Computed values

According to GGA-PBE, Y2NiCoO6 [P-6m2] (remark: not the ground state) has a N(E) within ~0.2 eV of EF of 0.716 states/eV per atom, a spin polarization around the Fermi energy of -68.34 % and a maximum site-projected spin moment of 1.735 μB.
At the GGA-PBE level, TiBiFe₂O₆ [R3] shows a N(E) within ~0.2 eV of EF of 0.753 states/eV per atom, a spin polarization around the Fermi energy of 21.03 % and a maximum site-projected spin moment of 3.353 μB.
At the GGA-PBEsol level, HfCo₂ [Fd3̄m] shows a N(E) within ~0.2 eV of EF of 1.326 states/eV per atom, a spin polarization around the Fermi energy of -0.14 % and a maximum site-projected spin moment of 0.237 μB.
At the PW91 level, a sheet of FeS shows a N(E) within ~0.2 eV of EF of 0.493 states/eV per atom.
According to r²SCAN, CuGaO₂ [P6̄m2] has a N(E) within ~0.2 eV of EF of 0.572 states/eV per atom, a mean carrier speed at the Fermi energy of 2.536 10⁵ m/s and a maximum site-projected spin moment of 0.000 μB.
According to r²SCAN, B2 ZrRu [Pm-3m] (-2.4% biaxial strain in the (001) plane) has a N(E) within ~0.2 eV of EF of 0.295 states/eV per atom, a mean carrier speed at the Fermi energy of 7.111 10⁵ m/s, an energy relative to the unstrained structure of 25.40 meV per atom and a mean in-plane stress σ∥ (positive = tensile) of -10.02 GPa.
At the WC level, NiAs-type CuSn shows a N(E) within ~0.2 eV of EF of 0.310 states/eV per atom and a mean carrier speed at the Fermi energy of 11.82 10⁵ m/s.
At the GGA-PBEsol level, fcc Ca shows a N(E) within ~0.2 eV of EF of 1.290 states/eV per atom, a mean carrier speed at the Fermi energy of 3.647 10⁵ m/s, a VRH shear modulus G of 8.07 GPa, an isotropic Young's modulus in the Voigt–Reuss–Hill (VRH) scheme of 21.07 GPa, a C11 of 22.87 GPa and a C12 of 15.63 GPa. Experimentally, Ca (Fm-3m) has a shear modulus of 7.9 GPa (α (A1), 298 K), a Young's modulus of 20.6 GPa, a C11 of 22.8 GPa (single crystal) and a C12 of 18.2 GPa.
According to GGA-PBEsol, Mn₂Ni₄ZnGe [C2/m] has a N(E) within ~0.2 eV of EF of 0.484 states/eV per atom, a spin polarization around the Fermi energy of 1.38 % and a maximum site-projected spin moment of 3.210 μB.
According to LDA, NbW₂CN₂ [P6̄m2] (+2.4% strain along [0001], no Poisson relaxation) has a N(E) within ~0.2 eV of EF of 0.307 states/eV per atom, an energy relative to the unstrained structure of 15.02 meV per atom and a uniaxial normal stress (compression negative) of 19.55 GPa.
According to GGA-PBEsol, AuHgPbP₂ [Cm] has a N(E) within ~0.2 eV of EF of 0.343 states/eV per atom.
According to LDA, TiNbWN₃ [Imm2] has a N(E) within ~0.2 eV of EF of 0.499 states/eV per atom.
According to WC, alpha-Sn (under 0.5 GPa) has a N(E) within ~0.2 eV of EF of 0.064 states/eV per atom.
At the PW91 level, AuIn3 [C2/m] (-2.25% biaxial strain in the (001) plane) shows a N(E) within ~0.2 eV of EF of 0.417 states/eV per atom and a mean in-plane stress σ∥ (positive = tensile) of -0.930 GPa.
At the GGA-PBE level, Mn5NiSnGe [Amm2] shows a N(E) within ~0.2 eV of EF of 0.847 states/eV per atom, a spin polarization around the Fermi energy of 7.98 % and a maximum site-projected spin moment of 2.039 μB.
At the r²SCAN level, CeY [R3̄m] shows a N(E) within ~0.2 eV of EF of 2.016 states/eV per atom, a mean carrier speed at the Fermi energy of 2.176 10⁵ m/s, a spin polarization around the Fermi energy of 39.67 % and a maximum site-projected spin moment of 1.000 μB.